[DFT (PBEsol)] LaY2Au2Zn (space group I4mm): energy of formation = -0.6 eV/atom
[LAK] Zr2PdCu3In2 (space group P-4m2) (remark: doubtful: it includes the strain energy of another functional's geometry): energy of formation = -0.3 eV/atom
[SG4] α-VIr (space group Cmmm): volume = 13 Å³/atom; vs experiment: volume = 13.67 Å³/atom (diffraction)
[rev-vdW-DF2] ScAu2Cd (space group Fm-3m), same cell size and shape as CeAu2Cd: density of states within about 0.2 eV of the Fermi level = 0.642 states/eV per atom, mean Fermi velocity = 6.055 10⁵ m/s
[r2SCAN+D3(BJ)-ATM] La6IrO12 (space group R-3): energy of formation = -3.2 eV/atom
[r2SCAN meta-GGA] ordered Ti1.5Hf0.5Cu (space group P4/mmm), same cell size and shape as Sc3HfCu2: resistivity times mean free path, ρλ (mean over directions) = 15.63 10⁻¹⁶ Ω m², resistivity times mean free path, ρλ (in the basal plane) = 13.13 10⁻¹⁶ Ω m², resistivity times mean free path, ρλ (along c) = 25.25 10⁻¹⁶ Ω m²
[HSE06 hybrid DFT] CuSc2O (space group R3m): volume = 15 Å³/atom
[PBEsol+SOC] YFe2S3 (space group P-3m1) (remark: not the ground state): density of states within about 0.2 eV of the Fermi level = 1.185 states/eV per atom, largest spin moment on one atom = 3.161 μB, largest orbital moment on one atom, in size = 0.113 μB
[RS-DDH] InGaAlP3 (space group P6_3mc): calculated band gap = 1.8 eV
[MACE-MPA-0 (machine-learned potential)] Ti3NiPd2Ge3 (space group Amm2), +4.5% uniaxial strain along [100]: lowest optical phonon at the zone centre (negative if imaginary) = 81.04 cm⁻¹
[DFT (PBEsol)] half-Heusler TiCoAs (space group F-43m): mean electron mass = 2.71 m_e
[SCAN] Y2SbTe (space group R-3m): density of states within about 0.2 eV of the Fermi level = 0.388 states/eV per atom, mean Fermi velocity = 6.785 10⁵ m/s